Relaxed structures from a DFT study of Fe on Al's site in AlSb (F-43m)

They can include metastable forms, forms that only their symmetry keeps from distorting, and reference structures, such as a clean host or a free molecule. Many lattices were held, and may come from another functional.

A supercell with the defect (31 Al, 1 Fe and 32 Sb atoms, charge -1, net moment 4 μB), relaxed in r2SCAN:
64
Lattice="0 12.3673 0 -12.3673 0 0 0 0 12.3673" pbc="T T T"
Al -6.184 0 0
Al -9.282 3.077 0.026
Al -12.365 6.187 0.001
Al -3.086 9.29 0.03
Sb -10.836 1.513 1.511
Sb -4.636 1.547 1.548
Sb -7.729 4.64 1.548
Sb -1.543 4.623 1.538
Sb -10.823 7.749 1.544
Sb -4.64 7.715 1.542
Sb -7.732 10.82 1.546
Sb -1.531 10.856 1.515
Al -9.282 0.027 3.077
Al -12.344 3.065 3.064
Al -6.187 3.087 3.095
Al -9.285 6.187 3.087
Al -3.083 6.176 3.086
Al -6.182 9.272 3.086
Al -0.029 9.3 3.071
Al -3.087 12.341 3.077
Sb -1.543 1.538 4.622
Sb -10.829 4.629 4.629
Sb -4.635 4.636 4.637
Sb -7.732 7.729 4.637
Sb -1.544 7.731 4.637
Sb -10.824 10.826 4.623
Sb -4.64 10.818 4.64
Sb -7.73 1.542 4.65
Al 0.001 0 6.184
Al -9.288 3.086 6.189
Al -3.083 3.085 6.178
Al -6.183 6.184 6.184
Al 0.001 6.181 6.181
Al -9.283 9.281 6.178
Al -3.083 9.282 6.19
Al -6.185 12.359 6.182
Sb -10.828 1.543 7.748
Sb -4.64 1.539 7.718
Sb -7.732 4.636 7.729
Sb -1.544 4.637 7.73
Sb -10.824 7.729 7.73
Sb -4.635 7.731 7.731
Sb -7.729 10.819 7.728
Sb -1.543 10.828 7.746
Al -3.085 0.028 9.291
Al -6.182 3.086 9.272
Al -0.031 3.072 9.299
Al -9.284 6.176 9.279
Al -3.083 6.19 9.282
Al -12.339 9.297 9.296
Al -6.185 9.275 9.28
Al -9.284 12.342 9.29
Sb -7.732 1.546 10.82
Sb -10.824 4.622 10.827
Sb -4.639 4.639 10.818
Sb -7.727 7.716 10.822
Sb -1.543 7.748 10.828
Sb -4.635 10.82 10.822
Sb -1.533 1.517 10.856
Sb -10.836 10.853 10.853
Al -3.087 3.079 12.342
Al -9.281 9.288 12.339
Fe 0 0 12.365
Al -6.184 6.175 12.366

A supercell with the defect (107 Al, 1 Fe and 108 Sb atoms, charge -1, net moment 4 μB), relaxed in r2SCAN:
216
Lattice="0 18.5509 0 -18.5509 0 0 0 0 18.5509" pbc="T T T"
Al -12.378 0 0
Al -15.471 3.092 0.04
Al -9.276 3.089 -0.001
Al -12.363 6.189 0.001
Al -6.188 6.19 0.002
Al 0.001 6.174 0.001
Al -15.46 9.276 0
Al -9.276 9.276 0
Al -3.09 9.276 0
Al -12.364 12.363 -0.002
Al -6.187 12.362 -0.002
Al 0.002 12.38 0
Al -9.276 15.461 0
Al -3.078 15.466 0.033
Sb -17.035 1.534 1.516
Sb -10.824 1.545 1.546
Sb -4.621 1.541 1.534
Sb -7.729 4.634 1.546
Sb -1.544 4.624 1.543
Sb -17.005 7.73 1.547
Sb -10.819 7.732 1.548
Sb -4.636 7.73 1.548
Sb -13.914 10.822 1.548
Sb -7.732 10.819 1.547
Sb -1.544 10.822 1.544
Sb -17.004 13.926 1.546
Sb -10.823 13.914 1.546
Sb -4.643 13.898 1.541
Sb -13.93 16.998 1.531
Sb -7.727 17.005 1.545
Sb -1.51 17.019 1.509
Sb -13.907 4.657 1.551
Al -15.484 0.017 3.058
Al -9.276 -0.001 3.09
Al -18.517 3.088 3.079
Al -12.373 3.093 3.09
Al -6.174 3.077 3.078
Al -15.454 6.195 3.101
Al -9.275 6.18 3.091
Al -3.083 6.175 3.083
Al -12.366 9.279 3.093
Al -6.183 9.274 3.092
Al 0.001 9.277 3.092
Al -15.465 12.376 3.086
Al -9.275 12.371 3.091
Al -3.093 12.364 3.092
Al -12.378 15.468 3.082
Al -6.177 15.456 3.087
Al -0.033 15.464 3.077
Al -3.062 18.525 3.059
Sb -13.92 1.533 4.624
Sb -7.727 1.544 4.636
Sb -1.536 1.543 4.615
Sb -10.822 4.635 4.638
Sb -4.634 4.627 4.627
Sb -17.005 4.654 4.645
Sb -7.729 7.726 4.638
Sb -1.547 7.729 4.637
Sb -17.004 10.825 4.64
Sb -10.82 10.824 4.64
Sb -4.639 10.819 4.64
Sb -13.915 13.916 4.637
Sb -7.728 13.915 4.638
Sb -1.543 13.898 4.643
Sb -17.01 17 4.616
Sb -10.824 17.004 4.636
Sb -4.629 17.009 4.625
Sb -13.909 7.742 4.65
Al -18.546 0 6.165
Al -12.371 0.003 6.179
Al -15.461 3.086 6.17
Al -9.274 3.09 6.182
Al -3.084 3.076 6.167
Al -12.368 6.181 6.186
Al -6.177 6.175 6.176
Al -0.002 6.187 6.188
Al -15.459 9.286 6.192
Al -9.274 9.274 6.182
Al -3.091 9.275 6.184
Al -18.548 12.369 6.192
Al -12.368 12.373 6.182
Al -6.183 12.369 6.184
Al -15.466 15.471 6.174
Al -9.276 15.461 6.182
Al -3.091 15.457 6.174
Al -6.178 18.544 6.176
Sb -17.005 1.543 7.726
Sb -10.822 1.545 7.73
Sb -4.637 1.544 7.726
Sb -13.913 4.623 7.723
Sb -7.728 4.637 7.728
Sb -1.548 4.627 7.722
Sb -17.005 7.731 7.733
Sb -10.822 7.73 7.731
Sb -4.637 7.725 7.728
Sb -13.916 10.837 7.738
Sb -7.729 10.821 7.729
Sb -1.546 10.822 7.733
Sb -17.008 13.929 7.734
Sb -10.821 13.915 7.731
Sb -4.637 13.916 7.729
Sb -13.915 17.008 7.73
Sb -7.728 17.005 7.729
Sb -1.546 17.011 7.718
Al -15.46 0.004 9.28
Al -9.274 0 9.275
Al -3.089 0.001 9.273
Al -12.37 3.086 9.28
Al -6.182 3.09 9.273
Al 0 3.087 9.274
Al -15.46 6.171 9.267
Al -9.275 6.184 9.275
Al -3.089 6.177 9.271
Al -12.371 9.278 9.274
Al -6.181 9.275 9.274
Al 0 9.276 9.275
Al -15.464 12.384 9.282
Al -9.275 12.368 9.275
Al -3.089 12.375 9.279
Al -12.368 15.464 9.275
Al -6.182 15.462 9.277
Al -0.003 15.476 9.279
Sb -13.919 1.55 10.834
Sb -7.729 1.546 10.822
Sb -1.547 1.547 10.826
Sb -17.006 4.634 10.822
Sb -10.821 4.636 10.821
Sb -4.637 4.636 10.822
Sb -13.915 7.718 10.812
Sb -7.729 7.73 10.821
Sb -1.547 7.73 10.818
Sb -17.005 10.821 10.819
Sb -10.823 10.822 10.821
Sb -4.637 10.824 10.82
Sb -13.916 13.929 10.829
Sb -7.729 13.914 10.822
Sb -1.548 13.928 10.827
Sb -17.011 17.018 10.834
Sb -10.822 17.008 10.823
Sb -4.636 17.008 10.824
Al -6.179 0.006 12.373
Al -0.006 0.007 12.388
Al -15.473 3.086 12.384
Al -9.277 3.09 12.369
Al -3.092 3.095 12.376
Al -12.37 6.179 12.368
Al -6.183 6.183 12.367
Al 0 6.189 12.363
Al -15.46 9.267 12.359
Al -9.276 9.276 12.368
Al -3.091 9.277 12.367
Al -12.369 12.372 12.365
Al -6.181 12.37 12.369
Al -0.003 12.366 12.36
Al -15.465 15.469 12.381
Al -9.274 15.461 12.369
Al -3.087 15.474 12.383
Al -12.372 18.549 12.374
Sb -10.824 1.547 13.917
Sb -4.631 1.542 13.926
Sb -17.017 1.55 13.939
Sb -13.915 4.637 13.917
Sb -7.729 4.636 13.913
Sb -1.545 4.654 13.909
Sb -17.004 7.728 13.913
Sb -10.821 7.726 13.912
Sb -4.64 7.732 13.911
Sb -13.91 10.81 13.901
Sb -7.73 10.823 13.913
Sb -1.547 10.823 13.913
Sb -17.007 13.898 13.906
Sb -10.822 13.916 13.913
Sb -4.636 13.915 13.916
Sb -13.922 17.018 13.928
Sb -7.727 17.005 13.915
Sb -1.542 17.007 13.937
Al -15.456 12.357 15.449
Al -9.275 0 15.46
Al -3.066 0.025 15.491
Al -12.379 3.083 15.469
Al -6.178 3.096 15.463
Al -0.036 3.09 15.477
Al -15.467 6.177 15.467
Al -9.276 6.181 15.459
Al -3.094 6.189 15.459
Al -12.367 9.273 15.457
Al -6.183 9.277 15.459
Al 0.001 9.276 15.459
Al -9.276 12.371 15.459
Al -3.083 12.376 15.467
Al -18.519 15.464 15.471
Al -12.374 15.46 15.46
Al -6.174 15.467 15.467
Al -15.488 18.534 15.494
Sb -7.727 1.545 17.006
Sb -1.515 1.534 17.041
Sb -13.931 1.552 17.021
Sb -17.005 4.626 17.01
Sb -10.823 4.636 17.005
Sb -4.645 4.655 17.009
Sb -13.914 7.73 17.004
Sb -7.732 7.732 17.004
Sb -1.544 7.729 17.007
Sb -17.005 10.823 17.005
Sb -10.82 10.818 17.003
Sb -4.636 10.821 17.003
Sb -13.908 13.895 16.999
Sb -7.729 13.915 17.005
Sb -1.544 13.927 17.008
Sb -17.037 17.014 17.038
Sb -10.824 17.006 17.006
Sb -4.621 17.002 17.012
Fe -18.545 0.003 18.548
Al -3.081 3.087 18.519
Al -15.471 15.458 18.513
Al -6.173 18.548 18.548

A supercell with the defect (31 Al, 1 Fe and 32 Sb atoms, charge -1, net moment 4 μB), relaxed in HSE06 with r2SCAN's correction to the forces for the k-mesh:
64
Lattice="0 12.3073 0 -12.3073 0 0 0 0 12.3073" pbc="T T T"
Al -6.153 0 0
Fe 0 0 0
Al -9.231 3.071 0.029
Al -6.153 6.154 0
Al 0 6.154 0
Al -3.076 9.237 0.029
Sb -10.76 1.53 1.53
Sb -4.608 1.539 1.539
Sb -7.684 4.623 1.541
Sb -1.538 4.603 1.533
Sb -10.769 7.704 1.533
Sb -4.624 7.684 1.541
Sb -7.699 10.768 1.539
Sb -1.547 10.777 1.53
Al -9.231 0.029 3.071
Al -12.285 3.059 3.058
Al -6.147 3.077 3.076
Al -9.239 6.155 3.072
Al -3.067 6.153 3.072
Al -6.16 9.231 3.076
Al -0.022 9.249 3.058
Al -3.076 12.278 3.071
Sb -7.684 1.541 4.624
Sb -1.538 1.533 4.603
Sb -10.777 4.614 4.614
Sb -4.607 4.617 4.617
Sb -7.701 7.69 4.617
Sb -1.531 7.693 4.614
Sb -10.769 10.774 4.603
Sb -4.624 10.766 4.624
Al -6.153 0 6.153
Al 0 0 6.153
Al -9.239 3.072 6.155
Al -3.067 3.072 6.152
Al -6.153 6.154 6.153
Al 0 6.154 6.153
Al -9.239 9.236 6.152
Al -3.067 9.236 6.155
Sb -10.769 1.533 7.704
Sb -4.624 1.541 7.684
Sb -7.701 4.617 7.691
Sb -1.531 4.614 7.694
Sb -10.777 7.693 7.694
Sb -4.607 7.69 7.691
Sb -7.684 10.766 7.684
Sb -1.538 10.774 7.704
Al -3.076 0.029 9.236
Al -6.16 3.077 9.231
Al -0.022 3.059 9.249
Al -9.239 6.153 9.235
Al -3.067 6.155 9.235
Al -12.285 9.249 9.249
Al -6.147 9.231 9.231
Al -9.231 12.278 9.236
Sb -7.699 1.539 10.769
Sb -1.547 1.53 10.778
Sb -10.769 4.603 10.775
Sb -4.624 4.623 10.767
Sb -7.684 7.684 10.767
Sb -1.538 7.704 10.775
Sb -10.76 10.777 10.778
Sb -4.608 10.768 10.769
Al -3.076 3.071 12.278
Al -9.231 9.237 12.278

A supercell with the defect (31 Al, 1 Fe and 32 Sb atoms, charge -1, net moment 4 μB), relaxed in PBEsol with r2SCAN's correction to the forces for the k-mesh:
64
Lattice="0 12.3379 0 -12.3379 0 0 0 0 12.3379" pbc="T T T"
Al -6.169 0 0
Fe 0 0 0
Al -9.261 3.067 0.033
Al -6.169 6.169 0
Al 0 6.169 0
Al -3.076 9.271 0.033
Sb -10.835 1.476 1.476
Sb -4.619 1.543 1.543
Sb -7.708 4.632 1.549
Sb -1.542 4.609 1.533
Sb -10.796 7.729 1.533
Sb -4.631 7.705 1.549
Sb -7.719 10.795 1.543
Sb -1.503 10.862 1.476
Al -12.314 3.047 3.046
Al -0.023 9.292 3.046
Al -9.261 0.033 3.067
Al -6.16 3.086 3.086
Al -9.268 6.171 3.079
Al -3.069 6.167 3.079
Al -6.178 9.252 3.086
Al -3.076 12.305 3.067
Sb -7.708 1.548 4.632
Sb -1.542 1.533 4.609
Sb -10.81 4.615 4.615
Sb -4.614 4.631 4.631
Sb -7.724 7.707 4.631
Sb -1.528 7.723 4.615
Sb -10.796 10.805 4.609
Sb -4.631 10.789 4.632
Al -6.169 0 6.169
Al 0 0 6.169
Al -9.268 3.079 6.171
Al -3.069 3.079 6.166
Al -6.169 6.169 6.169
Al 0 6.169 6.169
Al -9.268 9.259 6.166
Al -3.069 9.259 6.171
Sb -10.796 1.533 7.729
Sb -4.631 1.548 7.706
Sb -7.724 4.631 7.707
Sb -1.528 4.615 7.723
Sb -10.81 7.723 7.723
Sb -4.614 7.707 7.707
Sb -7.708 10.789 7.706
Sb -1.542 10.805 7.729
Al -3.076 0.033 9.271
Al -0.023 3.047 9.291
Al -6.178 3.086 9.252
Al -9.268 6.167 9.258
Al -3.069 6.171 9.258
Al -12.314 9.292 9.291
Al -6.16 9.252 9.252
Al -9.261 12.305 9.271
Sb -7.719 1.543 10.795
Sb -10.796 4.609 10.805
Sb -4.631 4.632 10.79
Sb -7.708 7.705 10.79
Sb -1.542 7.729 10.805
Sb -4.619 10.795 10.795
Sb -1.503 1.476 10.862
Sb -10.835 10.862 10.862
Al -3.076 3.067 12.304
Al -9.261 9.271 12.304
